First-principles data

Formula; Symmetry; Case; Theory; Remark; Result; experiment
Ni3Sn; I4/mmm; (100) surface plane, film thickness 7.5 Å; PET-OMat-S (machine-learned potential); -; surface energy σ 1.7 J m⁻²; -
AgZn2Ga; R3m; (11-20) surface plane, film thickness 7.3 Å; GGA-PBEsol; -; "average nearest-neighbor distance ⟨d_NN⟩ 2.587 angstrom; distance between the top and bottom atomic planes of the slab 5.492 angstrom; smallest interatomic separation 2.507 angstrom"; -
PdGeBi; C2/m; (001) surface plane, film thickness 15.0 Å; LDA; doubtful; work function 4.4 eV; -
chalcopyrite MgSiAs2; -; -; r²SCAN+D3(BJ); -; "calculated widest DOS gap near the Fermi level E_F 1.482 eV; calculated ε(lowest unoccupied) − ε(highest occupied) 1.482 eV"; band gap 1.83 eV
MgCdSTe; R3m; (11-20) surface, 8.6 Å film; N12; -; valence band maximum below the vacuum level 5.2 eV; -
Zr4CoPt; I422; (100) surface plane, film thickness 6.5 Å; HSE; -; density of states within about 0.2 eV of the Fermi energy 0.846 states/eV per atom; -
Se3S5; P1; -; LDA; -; conduction-band effective mass 0.55 m_e; -
BaCaLaNbO6; Cm; -; r²SCAN; -; formation energy referenced to the C2/m phases of Ba2LaNbO6 and Ca2LaNbO6 14.73 meV atom⁻¹; -
ZrPbO4; I4_1md; (100) surface plane, film thickness 10.4 Å; r²SCAN; -; CBM depth below vacuum 6.5 eV; -
KYTe2; R-3m; (10-10) surface plane, film thickness 5.1 Å; HSE; -; CBM depth below vacuum 3.0 eV; -
Hf2CoN2; I4/mmm; (001) surface, 17.4 Å film; LDA; -; work function 3.2 eV; -
RbBaRhF6; F-43m; Cl substituting for F, 16.7% Cl; HSE; -; "avg. dopant–NN distance 2.301 angstrom; change in average atomic volume 15.00 %"; -
K5CoSeO2; P4/mmm; -; r²SCAN; -; "calculated widest DOS gap near the Fermi level E_F 0.927 eV; calculated ε(lowest unoccupied) − ε(highest occupied) 0.752 eV"; -
FeCo2Pt; I-4m2; (100) surface, 5.4 Å film; GGA-PBEsol; -; net magnetic moment μ 1.8 μ_B/atom; -
Ti2NbRu3; P4/mmm; Pd substituting for Ru (site 3 of 4), with 16.7% palladium; r²SCAN; -; "a-axis length 3.065 angstrom; unit cell dimension c 19.24 angstrom; ⟨d⟩ from the doped site to its 8 NNs 2.747 angstrom; change in average atomic volume 1.462 %"; -
Hf3Zr3CN5; P3m1; neutral Hf vacancy (site 1 of 3), simulation box of 36 atoms; r²SCAN; -; "average outward relaxation of the first-neighbor shell around the defect 0.149 angstrom; largest displacement magnitude among host-lattice atoms 0.156 angstrom"; -
VCr2C2; Cmc2_1; -; PET-OMat-S (machine-learned potential); -; "shear modulus (VRH average) 139.5 GPa; Young's modulus E in the Hill approximation 358.9 GPa; frequency of the highest optical mode at Γ in the computed cell 729.7 cm⁻¹; formation energy referenced to the Cmcm phases of Cr3C2 and V3C2 -10.82 meV atom⁻¹; VRH Poisson's ratio 0.286; longitudinal wave velocity of the polycrystalline aggregate 8.503 km/s"; -
Ca6Mg5Al; C2/m; neutral Mg vacancy (site 3 of 3), 24-atom cell, μ_i = μ_i(pure element); optB88-vdW; doubtful: it includes the strain energy of another functional's geometry; ΔE_f 0.7 eV; -
Co4Ni; Immm; (001) surface plane, film thickness 6.1 Å; PET-OMat-S (machine-learned potential); -; surface energy σ 2.5 J m⁻²; -
Zr2I5Cl; Amm2; -; HSE06+D3(BJ); doubtful; calculated widest DOS gap near the Fermi level E_F 0.773 eV; -
BaCa6; R-3; (11-20) surface, 8.2 Å film; r²SCAN; -; work function 2.7 eV; -
Y5AsSb4; I4/mmm; (001) surface plane, film thickness 15.1 Å; SevenNet-0 (machine-learned potential); -; surface energy σ 0.6 J m⁻²; -
HfTiN2; P6_3/mmc; neutral Hf vacancy, 32-atom cell, μ_i = μ_i(pure element); PET-OMat-S (machine-learned potential); -; ΔE_f 3.2 eV; -
Hf5Sn4; P6_3/mcm; neutral Hf vacancy (7-fold site), simulation box of 36 atoms; OFR2; -; density of states within about 0.4 eV of the Fermi energy 0.606 states/eV per atom; -
Ca3Ag2Ga; P4/mmm; -; r²SCAN+SOC; -; formation energy -0.4 eV/atom; -
Ag3In; P63/mmc; -; LDA; -; density of states within about 0.2 eV of the Fermi energy 0.305 states/eV per atom; -
InCu5; Pm; -; GGA-PBEsol; -; density of states within about 0.4 eV of the Fermi energy 0.307 states/eV per atom; -
SiSn; I213; -; SCAN+rVV10; -; density of states within about 0.2 eV of the Fermi energy 0.347 states/eV per atom; -
AlTe; Fm-3m; -; HSE; -; density of states within about 0.4 eV of the Fermi energy 0.309 states/eV per atom; -
MgYSc4Se8; R3m; Cl substituting for Se (next to 1 Mg and 3 Sc), 1 of 16 replaced; GGA-PBEsol; -; substitution energy 0.2 eV; -
Sn2Ge3Te5; Cm; -; r²SCAN; -; "a-axis length 7.886 angstrom; unit cell dimension b 4.302 angstrom; unit cell dimension c 17.82 angstrom"; -
Ag5Pb2O6; P-31m; neutral interstitial B, 26-atom cell, μ_i = μ_i(pure element); BEEF-vdW; doubtful: it includes the strain energy of another functional's geometry; ΔE_f -2.7 eV; -